Computed values

MgHg2Zn2Se5 (space group I-4m2)
functional: LDA
remark: doubtful: the gap is so narrow that the bands may be crossed or inverted
calculated smallest direct gap: 0.137 eV

ScMoN3 (space group Cmcm)
functional: HSE06
calculated smallest direct gap: 1.308 eV

strontium peroxide (space group C2/c, monoclinic)
functional: DD-RSH-CAM
calculated smallest direct gap: 7.795 eV

GaAl2N3 (space group P-3m1, trigonal), under +1.2% shear between [0001] and [1-100]
functional: DD-r2SCANH
calculated smallest direct gap: 6.042 eV
observed: GaAl2N3 (alloy, P63mc): band gap 4.87 eV (film, optical transmittance and reflectance)